DFT results

Ta3NbC4 in Pmmm by PBE => cell volume per atom 11.2 A^3/atom
Pd4Se in P-42_1c, biaxial ε_∥ = +0.5%, (001) plane by PBEsol => cell volume per atom 15.4 A^3/atom
GeSi3O8 in Imm2 by rigid-ion Morse (force field) => cell volume per atom 8.6 A^3/atom
MoNi in P4/mmm, biaxial ε_∥ = +0.8%, (001) plane by r2SCAN => cell volume per atom 13.0 A^3/atom
rocksalt bismuth monoselenide, under an applied pressure of 3 GPa by PBE => cell volume per atom 27.9 A^3/atom; vs experiment: BiSe (Fm-3m) at ambient pressure: volume = 26.87 Å³/atom (diffraction)
Zr2CO in Imma by PBE => cell volume per atom 12.7 A^3/atom
Cd4HgSe5 in P3m1 by PET-MAD-S 1.6 (machine-learned potential) => cell volume per atom 29.0 A^3/atom
CdSn3S2Se2 in R-3m, biaxial ε_∥ = -1%, (0001) plane by PET-OMAD-S (machine-learned potential) => cell volume per atom 23.7 A^3/atom
NaMgAs in P4/nmm, uniaxial strain ε = -1% along [100] by LDA => cell volume per atom 21.9 A^3/atom; vs experiment: unstrained NaMgAs (P4/nmm): volume = 23.26 Å³/atom (diffraction)
YInB2N4 in Cm by PET-OMat-S (machine-learned potential) => cell volume per atom 12.8 A^3/atom
NbV in Cmmm, biaxial ε_∥ = -2.4%, (010) plane by PBE => cell volume per atom 15.6 A^3/atom
Ga2Al2SbPAs2 in Ama2 by r2SCAN => cell volume per atom 23.6 A^3/atom
AgCuClBr in P3m1 by PET-OMat-S (machine-learned potential) => cell volume per atom 25.1 A^3/atom
C-type yttrium oxide, biaxial ε_∥ = -3%, (001) plane by PBEsol => cell volume per atom 14.2 A^3/atom; vs experiment: unstrained Y2O3 (Ia-3): volume = 14.87 Å³/atom (diffraction)
CuZr in Cm, biaxial ε_∥ = +2.4%, (100) plane by EAM (force field) (remark: doubtful: it relaxed to a cell whose proportions differ from the given one's by over 8%) => cell volume per atom 18.6 A^3/atom
Ni3SO6 in R3 by r2SCAN+rVV10 (remark: not the ground state) => cell volume per atom 9.0 A^3/atom